Simulation summary

Compound; Space group; Functional; Remark; Net moment [μB/atom]; lab value
Fe₂Ta; P6₃/mmc; rev-vdW-DF2; -; 0.15; -
chalcopyrite FeAgSe₂; I4̄2d; optB88-vdW; in its own antiferromagnetic order; 0.00; -
chromium tetraphosphide; C2/c; LDA; -; 0.00; -
Mn₃B₄; Immm; B3LYP; -; 1.13; -
Heusler AlVMn₂; -; HSEsol; -; 1.19; saturation moment per atom 0.455 μB (L2_1)
LaCoGe3; I4mm; rev-vdW-DF2; -; 0.00; -
C15 Mo₂Zr; -; r²SCAN; -; 0.00; -
Ce₈Sb₂S₁₅; I4₁cd; GGA-PBEsol; -; 0.32; -
TiCoSn; F-43m; r2SCAN+D3; -; 0.18; saturation moment per atom 0.119 μB (C1_b half-Heusler)
LiCuVO4; Imma; B3LYP; in its own antiferromagnetic order; 0.00; saturation moment per atom 0.1643 μB (single crystal, in a saturating field, along c, 1.3 K, pulsed-field magnetisation)
PbFe12O19; P63/mmc; r2SCANh; -; 0.62; saturation moment per atom 0.613 μB (magnetoplumbite, low temperature)
β-iron monoboride; -; HSE06+D3; -; 1.41; saturation moment per atom 0.56 μB (extrapolated to 0 K)
1T-iron diiodide; -; HSE06; in its own antiferromagnetic order; 0.00; -
O'3-sodium nickel dioxide; C2/m; r2SCAN0; in its own antiferromagnetic order; 0.00; -
GaVCo₂; Fm3̄m; optB88-vdW; -; 0.50; saturation moment per atom 0.4825 μB (L2_1 cubic full Heusler, 0 K, vibrating sample magnetometry)
ferrosilite (iron(II) metasilicate); Pbca; PBE+U; in its own antiferromagnetic order; 0.00; -
yttrium iron garnet; Ia3̄d; r²SCAN; -; 0.25; saturation moment per atom 0.25 μB (garnet, single crystal, 5.5 K, vibrating sample magnetometry)
WCoBa₂O₆; Fm3̄m; PBE+U; in its own antiferromagnetic order; 0.00; saturation moment per atom 0.21 μB (in a saturating field, 1.6 K, pulsed-field magnetization)
Pd2Si; P-62m; OFR2; -; 0.00; -
triuranium silicide; I4/mcm; LAK; in its own antiferromagnetic order; 0.00; -
perovskite samarium orthochromite; -; GGA-PBE; "in its own antiferromagnetic order; 4f moments left out"; 0.00; -
CdI2-type vanadous chloride; -; LAK; in its own antiferromagnetic order; 0.00; -
Fe4O5; Cmcm; GGA-PBEsol; in its own antiferromagnetic order; 0.00; -
half-Heusler SnPtMn; -; r2SCAN+rVV10; -; 1.31; saturation moment per atom 1.17 μB (C1b)
Ti₃GeC₂; P6₃/mmc; MS2; -; 0.00; -
GdRu2; P63/mmc; BEEF-vdW; -; 2.25; saturation moment per atom 2.1 μB (MgZn2 type, 0 K)
C15 V₂Zr; Fd3̄m; vdW-DF2; -; 0.00; -
EuK₂GeSe₅; P2₁/c; revPBE+D3; in its own antiferromagnetic order; 0.00; -
neodymium ferrite; Pnma; PBE+U; "in its own antiferromagnetic order; 4f moments left out"; 0.00; -
α-manganese(II) molybdate; C2/m; BEEF-vdW; in its own antiferromagnetic order; 0.00; -
AuBe5-type Ni₅Zr; F4̄3m; revPBE+D3; -; 0.08; -
orthorhombic YFeO3; Pnma; PBE0; in its own antiferromagnetic order; 0.00; -